Computed values

- NiPSe3 (nickel phosphorus triselenide) [R3], +1.5% biaxial (0001) strain at constant perpendicular cell length: r2SCAN+rVV10 magnetic moment 0.00 μB/atom
- Ru3Co6Cu5 [P3m1], +1% uniaxial strain along [0001]: DFT-PBEsol magnetic moment 0.55 μB/atom
- CdCu4O5 [Cm]: DFT-PBEsol magnetic moment 0.08 μB/atom
- CuFeOS [P3m1], in the CuFeOSe lattice: DFT-r2SCAN magnetic moment 1.12 μB/atom
- CInMn3 [Pm-3m], FM state: DFT-PBE magnetic moment 0.85 μB/atom
- cubic SRO [Pm-3m]: DFT-PBE magnetic moment 0.30 μB/atom [measured: SrRuO3 (Pnma): saturation moment per atom = 0.32 μB]
- AgFeO4Sn [Pmc21]: PBE+U magnetic moment 0.00 μB/atom
- CuFe [P-6m2], -1% biaxial strain in the (10-10) plane: DFT-PBE magnetic moment 1.25 μB/atom [measured: unstrained CuFe (alloy, Fm-3m): saturation moment per atom = 1.162 μB (0 K, saturation magnetization)]
- Fe9Pd2Pt [Cmmm], sheared by +5.4% between the [100] and [010] axes: DFT-PBEsol magnetic moment 2.06 μB/atom
- Na3FeO4 [Pmn21], +1.6% biaxial strain in the (001) plane: LDA+U magnetic moment 0.38 μB/atom
- FeMnNiPt [Pmmm], sheared by +6.75% between the [100] and [010] axes: SCAN magnetic moment 0.00 μB/atom
- Ag5CrO4 [Pmn21]: DFT-r2SCAN magnetic moment 0.00 μB/atom
- PbMn2GeO6 [P4mm]: DFT-PBEsol magnetic moment 0.60 μB/atom
- FeH4Rb [P4/mmm]: DFT-r2SCAN (remark: not the ground state) magnetic moment 0.00 μB/atom
- CoRh [P-6m2]: rSCAN magnetic moment 1.37 μB/atom
- Al5Co3 [Im-3m]: WC magnetic moment 0.02 μB/atom
- spinel CoNi2O4 [Fd-3m]: PBE+U magnetic moment 0.14 μB/atom
- LaSe4V [P-6m2]: PBE+D3(BJ) magnetic moment 0.33 μB/atom
- AgHoTe2 [I41/amd]: DFT-r2SCAN magnetic moment 0.96 μB/atom
- Pt3CoNi8 [Pmmm]: DFT-PBEsol magnetic moment 0.67 μB/atom
- corundum vanadium(III) oxide: DFT-HSE06 magnetic moment 0.80 μB/atom
- NiTi2P2O10 [P21/c]: PBE+U magnetic moment 0.13 μB/atom
- O6Pb2RuTi [Pmm2]: PBEsol+U magnetic moment 0.08 μB/atom
- Co3Fe2Ni6Pt [Pm], (010) plane strained biaxially by +2%: DFT-r2SCAN magnetic moment 1.32 μB/atom
- Fe2SeTe [P4mm]: DFT-r2SCAN magnetic moment 1.22 μB/atom
- Bi2RuFeO6 [R3]: DFT-r2SCAN magnetic moment 0.60 μB/atom
- pyrophanite (MnO3Ti) [R-3]: RPBE (remark: not the ground state) magnetic moment 1.00 μB/atom
- Mg3FeSi2O8 [Pmc21]: DFT-r2SCAN magnetic moment 0.29 μB/atom
- Heusler GeMnNi2: DFT-PBEsol magnetic moment 0.98 μB/atom
- FLi8NiO5 [P63]: DFT-r2SCAN magnetic moment 0.00 μB/atom
- Co2RhRu [Cm], (010) plane strained biaxially by +2%: DFT-PBE magnetic moment 0.83 μB/atom
- Li3Ti2Zn3 [P4mm], in the Li3Mn2Zn3 lattice: DFT-PBE magnetic moment 0.14 μB/atom